Calculated properties

Within BLYP, β-CoGa is found to have a mean density of states in a window of roughly ±0.2 eV centred on E_F of 0.816 states/eV per atom and an average Fermi velocity of 2.451 10⁵ m/s.

Within DFT-PBEsol, Fe2PtPd3Rh2 in Pmmm is found to have a mean density of states in a window of roughly ±0.2 eV centred on E_F of 0.968 states/eV per atom, a spin polarisation near the Fermi level of -5.84 % and a largest on-site spin moment of 3.146 Bohr magnetons.

Ti4Cu3 in I4/mmm (on the lattice of Ti4Ag3) was studied in DFT-r2SCAN, where its mean density of states in a window of roughly ±0.2 eV centred on E_F equals 0.674 states/eV per atom.

Au5CuIn2 in No. 25 (+1% biaxial strain in the (010) plane) was studied in DFT-PBEsol (remark: doubtful: the k-mesh, or the interpolation on it, may be too coarse), where its mean density of states in a window of roughly ±0.2 eV centred on E_F equals 0.308 states/eV per atom.

Within DFT-HSE06, AlAs2In2Sb in No. 164 (-1% biaxial strain in the (0001) plane) is found to have a mean density of states in a window of roughly ±0.2 eV centred on E_F of 0.357 states/eV per atom.

CaNiN in P42/mmc was studied in DFT-r2SCAN, where its mean density of states in a window of roughly ±0.2 eV centred on E_F equals 0.448 states/eV per atom, its isotropic shear modulus μ (Hill approximation) equals 58.96 GPa, its Hill-averaged Young's modulus equals 151.4 GPa, its c11 equals 313.1 GPa, its c12 equals 55.64 GPa and its c13 equals 56.79 GPa.

C2Hf5Zr in No. 5 (on the lattice of Hf5ZrO2) was studied in DFT-PBEsol, where its mean density of states in a window of roughly ±0.2 eV centred on E_F equals 0.732 states/eV per atom.

1T-tantalum(IV) telluride in No. 164 was studied in DFT (LDA), where its mean density of states in a window of roughly ±0.2 eV centred on E_F equals 0.628 states/eV per atom, its average Fermi velocity equals 4.848 10⁵ m/s, its isotropic shear modulus μ (Hill approximation) equals 35.06 GPa, its Hill-averaged Young's modulus equals 86.90 GPa, its c11 equals 137.9 GPa and its c12 equals 33.48 GPa.

Within vdW-DF2, AgAu3CuSn3 in No. 156 (-3% biaxial strain in the (10-10) plane) is found to have a mean density of states in a window of roughly ±0.2 eV centred on E_F of 0.384 states/eV per atom.

Within r2SCAN+rVV10, Ge3Te4 in No. 166 (remark: doubtful) is found to have a mean density of states in a window of roughly ±0.2 eV centred on E_F of 0.493 states/eV per atom.

Within DFT (LDA), Y4Rh3Pt in P4/mmm is found to have a mean density of states in a window of roughly ±0.2 eV centred on E_F of 0.517 states/eV per atom.

GeSe in P63/mmc was studied in DFT-PBEsol, where its mean density of states in a window of roughly ±0.2 eV centred on E_F equals 0.168 states/eV per atom and its average Fermi velocity equals 6.801 10⁵ m/s.

Within DFT-PBEsol, La4SnSbTe2 in P2/m (on the lattice of La4SnAsTe2) is found to have a mean density of states in a window of roughly ±0.2 eV centred on E_F of 0.356 states/eV per atom, an isotropic shear modulus μ (Hill approximation) of 31.86 GPa, a Hill-averaged Young's modulus of 82.45 GPa, a Voigt-Reuss-Hill Poisson ratio ν_VRH of 0.294, a speed of sound (longitudinal, polycrystalline) of 4.009 km s⁻¹ and a transverse sound velocity v_t of the polycrystalline aggregate of 2.165 km s⁻¹.

Within r2SCAN+SOC, Fe3Nb in No. 221 (on the lattice of VFe3) is found to have a mean density of states in a window of roughly ±0.2 eV centred on E_F of 0.750 states/eV per atom, a largest on-site spin moment of 1.186 Bohr magnetons and a highest atom-resolved orbital moment m_L in absolute value of 0.033 Bohr magnetons.

Within DFT-r2SCAN, Cu6GeSi in No. 25 (-2% uniaxial strain along [100]) is found to have a mean density of states in a window of roughly ±0.2 eV centred on E_F of 0.263 states/eV per atom, an E_strained − E_unstrained of 2.666 meV per atom and a σ (uniaxial, tension positive) of -3.466 GPa.

CuAgIrBr6 in R3 was studied in r2SCAN+D3(BJ), where its mean density of states in a window of roughly ±0.2 eV centred on E_F equals 0.688 states/eV per atom, its spin polarisation near the Fermi level equals -77.08 % and its largest on-site spin moment equals 0.387 Bohr magnetons.

Within TM, MgPd2Ti in No. 65 is found to have a mean density of states in a window of roughly ±0.2 eV centred on E_F of 0.741 states/eV per atom.

yttrium monotelluride in No. 187 was studied in DFT-PBEsol, where its mean density of states in a window of roughly ±0.2 eV centred on E_F equals 1.324 states/eV per atom and its average Fermi velocity equals 2.716 10⁵ m/s.

Ge2Ni2PdW in No. 99 was studied in DFT-HSE06, where its mean density of states in a window of roughly ±0.2 eV centred on E_F equals 0.443 states/eV per atom.

A sheet of SSeTa was studied in DFT-r2SCAN, where its mean density of states in a window of roughly ±0.2 eV centred on E_F equals 0.794 states/eV per atom.

Within DFT-r2SCAN, InGaP2 in Cmmm is found to have a mean density of states in a window of roughly ±0.2 eV centred on E_F of 0.345 states/eV per atom.

C2NbZr in No. 187 (at 5 GPa) was studied in TPSS, where its mean density of states in a window of roughly ±0.2 eV centred on E_F equals 0.507 states/eV per atom and its average Fermi velocity equals 4.435 10⁵ m/s.

Within DFT-r2SCAN, PSeU in No. 129 is found to have a mean density of states in a window of roughly ±0.2 eV centred on E_F of 0.866 states/eV per atom, a spin polarisation near the Fermi level of 84.80 % and a largest on-site spin moment of 2.280 Bohr magnetons. Experiment gives it an ordered moment of 1.4 μB (ZrSiS type, for U).

Within DFT-r2SCAN, uranium monoantimonide in No. 225 is found to have a mean density of states in a window of roughly ±0.2 eV centred on E_F of 1.072 states/eV per atom, an average Fermi velocity of 1.460 10⁵ m/s, a spin polarisation near the Fermi level of 83.81 % and a largest on-site spin moment of 2.736 Bohr magnetons. As measured, it has an ordered moment of 2.8 μB (for U).

IrNi3Ti4 in No. 166 (-1.6% biaxial strain in the (0001) plane) was studied in HSE03, where its mean density of states in a window of roughly ±0.2 eV centred on E_F equals 0.821 states/eV per atom, its E_strained − E_unstrained equals 4.128 meV per atom and its mean in-plane stress (negative in compression) equals -3.352 GPa.

Al2Ir3Ta in No. 123 was studied in HSEsol, where its mean density of states in a window of roughly ±0.2 eV centred on E_F equals 0.195 states/eV per atom.

Within BEEF-vdW, Co4Ga5Rh in No. 123 (+1% uniaxial strain along [001], other dimensions held) is found to have a mean density of states in a window of roughly ±0.2 eV centred on E_F of 0.514 states/eV per atom, a spin polarisation near the Fermi level of 33.74 % and a largest on-site spin moment of 0.294 Bohr magnetons.

Within LDA (VWN), N2SiSn in No. 187 is found to have a mean density of states in a window of roughly ±0.2 eV centred on E_F of 0.528 states/eV per atom and an average Fermi velocity of 4.177 10⁵ m/s.

Within DFT-r2SCAN, HfS3SnTe in No. 156 is found to have a mean density of states in a window of roughly ±0.2 eV centred on E_F of 0.223 states/eV per atom.

Within SG4, VB in I41/amd (at 10 GPa) is found to have a mean density of states in a window of roughly ±0.2 eV centred on E_F of 0.319 states/eV per atom.

V2PdNi3 in P4/mmm was studied in DFT-HSE06, where its mean density of states in a window of roughly ±0.2 eV centred on E_F equals 0.644 states/eV per atom, its isotropic shear modulus μ (Hill approximation) equals 67.53 GPa, its Hill-averaged Young's modulus equals 183.3 GPa, its c11 equals 394.2 GPa, its c12 equals 118.5 GPa and its c13 equals 148.7 GPa.

Nb8Rh in No. 139 was studied in rVV10, where its mean density of states in a window of roughly ±0.2 eV centred on E_F equals 0.926 states/eV per atom.